DFT results

Formula, Space group, Case, Functional, Volume per atom [Å^3/atom], measured
InGa4As5, Imm2, -, PET-MAD-S 1.6 (machine-learned potential), 24, -
Cu1 Nb2, I4/mcm, -, optB88-vdW, 16, -
Cd2 Cu1 In1 Se4, Cm, +2% biaxial strain parallel to (010), r2SCAN+rVV10, 27, -
Ca2FeCo3Si2P2, C2, +1.2% biaxial strain in the (001) plane, HSE06, 14, -
L12 CrPt3, Pm-3m, -, r2SCAN, 15, volume 14.52 Å³/atom (diffraction)
H1 I1 O1 Zr1, R-3m, at 4 GPa, rVV10, 15, -
Au2 Ga1 In1 Zn1, P3m1, -, PET-MAD-S 1.6 (machine-learned potential), 20, -
NaNbS2, P63/mmc, -, PET-OMAD-S (machine-learned potential), 18, volume 17.81 Å³/atom (diffraction)
Al1 Ca2 Sn3, Cm, -, HSE06, 27, -
B1 Cu1 S1 Se1, Cc, -, PBE0, 15, -
Au1 Ca4 Cu1, I422, +2% biaxial strain parallel to (001), r2SCAN, 30, -
Bi2 Ca2 O2 Sr3, P-4m2, -, HSE06, 27, -
Cu2 Sn3, P-3m1, -, r2SCAN-L, 22, -
ordered Cu2SiS2Te0.5Se0.5, Cm, -, r2SCAN, 19, -
Ba3SrAu2O4Br2, Cm, -, r2SCAN, 26, -
Cu2 Ir1, Cmcm, -, MACE-MPA-0 (machine-learned potential), 13, -